DFT results

TmPO$_{4}$ (I4$_{1}$/amd, #141) was studied in LAK, where its C$_{33}$ equals 398 GPa, its C$_{44}$ equals 84.8 GPa and its C$_{66}$ equals 22.7 GPa. When it is measured, the C44 is 67 GPa (zircon, earlier measurement) and the C66 is 16 GPa (zircon, earlier measurement).